Simulation summary

A sheet of In5GaTeSe5 was studied in SevenNet-0 (machine-learned potential), where its E_form equals -0.5 eV/atom.
Within GGA-PBEsol, CoAuAgGa (space group No. 99) is found to have a Fermi-surface average of vF of 4.778 10⁵ m/s, an arithmetic mean of the Voigt and Reuss shear moduli of 41.70 GPa, a Young's modulus (Voigt–Reuss–Hill average) of 114.3 GPa, an elastic stiffness constant C11 of 193.6 GPa, an elastic stiffness constant C12 of 115.3 GPa and an elastic stiffness constant C13 of 135.1 GPa.
Ca2VN3 (space group No. 15) was studied in GGA-PBEsol, where its mean atomic volume equals 14 A^3/atom. In experiments on it, the volume is 14.09 Å³/atom (293 K, diffraction).
A H(N) center in Hf4CN3 (space group No. 221) (1 out of 12) was studied in GGA-PBE, where its near-Fermi-level density of states (DOS, window half-width ≈ 0.4 eV) equals 0.293 states/eV per atom.
Within GGA-PBE, Fe4AsP (space group No. 99) (remark: not the ground state) is found to have an E_form of -0.2 eV/atom.
MgZnO2 (space group No. 6) was studied in GGA-PBE, where its mean interatomic distance between magnesium and its 6 nearest neighbouring atoms equals 2.128 Å.
A Hf(Ti) center (site 1 of 2) in Ti3CN2 (space group No. 12) (1 out of 15) was studied in GGA-PBEsol, where its near-Fermi-level density of states (DOS, window half-width ≈ 0.4 eV) equals 0.340 states/eV per atom.
SnSi5 (space group No. 11) was studied in mBJ, where its hole eff. mass (directional harmonic avg.) equals 0.281 m_0.
The (010) surface of FeB-type HfSi (space group Pnma) (3.8 Å film) was studied in GGA-PBE, where its surface energy σ equals 1.9 J m-2.
A sheet of BiSc2SbSe2Te4 was studied in GGA-PBE (remark: doubtful), where its electron affinity equals 4.6 eV.
Within GGA-PBE, a neutral Va(Al) center (site 3 of 5) in Al5P2As3 (space group No. 160) (70-atom host supercell, chemical potentials taken from the elemental phases) is found to have a formation energy E_f of 4.9 eV.
An Al(Mg) center in geikielite (magnesium metatitanate) (1 out of 8) was studied in GGA-PBEsol, where its net spin magnetization integrated over the cell equals 0.999 μB and its largest single-site spin moment (m_max) equals 0.131 μB.